Computed values

At the PET-OMAD-S (machine-learned potential) level, rhombohedral ScAlN2 [#166] shows a V/N of 10 Å^3/atom. At the HISS+SOC level, ScLa2 [C2/c] shows an electronic density of states near the Fermi level (within about 0.2 eV) of 1.340 states/eV per atom. At the DFT-PBEsol level, Ti2NiAl9 [P-1] shows an electronic density of states near the Fermi level (within about 0.4 eV) of 0.478 states/eV per atom, a G_Hill of 49.86 GPa, a VRH Young's modulus of 128.7 GPa, a Γ-point frequency of the computational cell's topmost phonon branch of 411.0 cm-1, a Poisson's ratio (Voigt–Reuss–Hill average) of 0.291 and a polycrystalline longitudinal elastic wave velocity vl of 6.856 km/s. According to r2SCAN+SOC, MoSi2-type Ti2Pd [#139] has a V/N of 16 Å^3/atom. When it is measured, the volume is 16.00 Å³/atom (diffraction).